With r²SCAN+SOC, we obtain for TiMoN2 (P6_3/mmc) a V/N of 9.8 Å3/atom. Calculations on sphalerite (ZnS) (at a pressure of 2.5 GPa) with rSCAN yield a V/N of 18.9 Å3/atom. In experiments on ZnS (F-43m) at ambient pressure, the volume is 19.84 Å³/atom (diffraction). Calculations on AgCuGe2 (P-3m1) with PBE yield a V/N of 18.3 Å3/atom. Calculations on SnSiGe2 (P-4m2) with LDA yield a V/N of 24.1 Å3/atom. Calculations on VW3N4 (P-6m2) with PBEsol yield a V/N of 9.7 Å3/atom. With PBE, we obtain for wurtzite GaN (P63mc) a V/N of 12.1 Å3/atom. In experiments on GaN (P63mc), the volume is 11.52 Å³/atom (diffraction). Calculations on SbB3N4 (P-43m) with r2SCAN yield a V/N of 8.4 Å3/atom. With PET-OMat-S (machine-learned potential), we obtain for PbAg2S2 (P-3m1) a V/N of 22.7 Å3/atom. With PBEsol, we obtain for SbAl3As4 (P-43m) a V/N of 25.1 Å3/atom. Calculations on hcp Ag (P6_3/mmc) (at a pressure of 1.5 GPa) with EAM (force field) yield a V/N of 16.9 Å3/atom. Measurements on Ag (P63/mmc) at ambient pressure find a volume of 17.81 Å³/atom (diffraction). With PBEsol, we obtain for rock-salt CaS (uniaxial [001] strain of -1%) a V/N of 22.2 Å3/atom. In the lab, unstrained CaS (Fm-3m) shows a volume of 23.03 Å³/atom (diffraction). Calculations on Cu3Sb (Fm-3m) with MS2 yield a V/N of 14.3 Å3/atom. With LDA, we obtain for Sr3MgO4 (Pm-3m) a V/N of 14.9 Å3/atom. Calculations on TiTaNb2N4 (P4mm) with PBEsol yield a V/N of 10.2 Å3/atom. With rSCAN, we obtain for rhombohedral GeTe a V/N of 28.2 Å3/atom. As measured, GeTe (Fm-3m) has a volume of 27.16 Å³/atom (diffraction). With LDA, we obtain for fcc LaH3 a V/N of 10.2 Å3/atom.